DFT results

compound	symmetry	case	method	remark	result	experiment
CdHg2S2Se	C2	neutral Se vacancy, 24-atom cell	r²SCAN+rVV10	-	calculated largest eigenvalue gap in the neighborhood of the Fermi level 1.590 eV; calculated HOMO-LUMO energy gap ΔE_HL 1.590 eV	-
orthorhombic Bi2OS2	Ibam, orthorhombic	substitutional Mg impurity at the Bi site, 1 of 12 replaced	PBEsol	-	calculated largest eigenvalue gap in the neighborhood of the Fermi level 1.146 eV; calculated HOMO-LUMO energy gap ΔE_HL 0.000 eV	undoped Bi2OS2 (tetragonal layered, CeOBiS2 type, P4/nmm): band gap = 0.99 eV (powder, diffuse reflectance)
thortveitite (scandium disilicate)	-	substitutional Pd impurity at the Sc site, 10% Pd-doped	HSE06	-	calculated largest eigenvalue gap in the neighborhood of the Fermi level 2.740 eV; calculated HOMO-LUMO energy gap ΔE_HL 2.740 eV; total spin magnetic moment of the cell 1 μB; largest local magnetic moment (spin contribution) 0.654 μB	-
monoclinic Ga5AlP4As2	Pm, monoclinic	-	optB86b-vdW	-	calculated largest eigenvalue gap in the neighborhood of the Fermi level 1.324 eV; calculated HOMO-LUMO energy gap ΔE_HL 1.324 eV	-
TiO2	I4/m	Cl substituting for O (2-fold site), 1 in 24	LDA	-	calculated largest eigenvalue gap in the neighborhood of the Fermi level 1.492 eV; calculated HOMO-LUMO energy gap ΔE_HL 0.000 eV	undoped TiO2 (phase not stated): band gap = 3.2 eV (pure)
rhodium(III) bromide	-	substitutional Te impurity at the Br site in a sheet, 1 of 24 replaced	PBEsol	doubtful	calculated largest eigenvalue gap in the neighborhood of the Fermi level 0.699 eV	-
spinel nickel germanate	-	substitutional Se impurity at the Ni site, 12.5% Se-doped	CAM-B3LYP	-	calculated largest eigenvalue gap in the neighborhood of the Fermi level 5.303 eV; calculated HOMO-LUMO energy gap ΔE_HL 5.303 eV; total spin magnetic moment of the cell 14 μB; largest local magnetic moment (spin contribution) 1.753 μB	-
beta-zinc diphosphide	P2_1/c, monoclinic	substitutional Cd impurity at the Zn site (site 1 of 2), 1 of 8 replaced	mTASK	-	calculated largest eigenvalue gap in the neighborhood of the Fermi level 1.449 eV; calculated HOMO-LUMO energy gap ΔE_HL 1.449 eV	undoped ZnP2 (black modification (type 2), P21/c): band gap = 1.6 eV (single crystal, 2 K, from D exciton series, E perpendicular to c)
Zn2SSe	Pmm2	neutral Zn-on-S antisite (site 1 of 3), 24-atom cell	HSE06	-	calculated largest eigenvalue gap in the neighborhood of the Fermi level 1.635 eV; calculated HOMO-LUMO energy gap ΔE_HL 0.000 eV	-
tetragonal Cd5S2Se3	I-4m2, tetragonal	neutral S vacancy, periodic cell with 30 atoms	HSE06	-	calculated largest eigenvalue gap in the neighborhood of the Fermi level 1.835 eV; calculated HOMO-LUMO energy gap ΔE_HL 1.835 eV	-
trigonal Ba2SnTe3	P-3m1, trigonal	neutral interstitial Li atom, periodic cell with 24 atoms	HSE06	-	calculated largest eigenvalue gap in the neighborhood of the Fermi level 1.789 eV; calculated HOMO-LUMO energy gap ΔE_HL 0.000 eV	-
orthorhombic BaLaNO	Pca2_1, orthorhombic	neutral La vacancy, periodic cell with 32 atoms	HSE06	-	calculated largest eigenvalue gap in the neighborhood of the Fermi level 1.086 eV; calculated HOMO-LUMO energy gap ΔE_HL 1.086 eV; total spin magnetic moment of the cell 3 μB; largest local magnetic moment (spin contribution) 0.783 μB	-
tetragonal Cs3GeF7	P4/mbm, tetragonal	substitutional K impurity at the Cs site (10-fold site), 16.7% K-doped	HSE06	-	calculated largest eigenvalue gap in the neighborhood of the Fermi level 6.803 eV; calculated HOMO-LUMO energy gap ΔE_HL 6.803 eV	-
monoclinic MgCd4HgS6	Cm, monoclinic	-	M05-2X	-	calculated largest eigenvalue gap in the neighborhood of the Fermi level 4.206 eV; calculated HOMO-LUMO energy gap ΔE_HL 4.206 eV	-
monoclinic Cd3HgSe2Te2	Pm, monoclinic	neutral Se vacancy (next to 3 Cd and 1 Hg), periodic cell with 32 atoms	PBEsol0	-	calculated largest eigenvalue gap in the neighborhood of the Fermi level 1.794 eV; calculated HOMO-LUMO energy gap ΔE_HL 1.794 eV	-
orthorhombic InGa3AlP5	Imm2, orthorhombic	substitutional As impurity at the P site (site 3 of 5), 20% As-doped	HSE06	-	calculated largest eigenvalue gap in the neighborhood of the Fermi level 1.861 eV; calculated HOMO-LUMO energy gap ΔE_HL 1.861 eV	-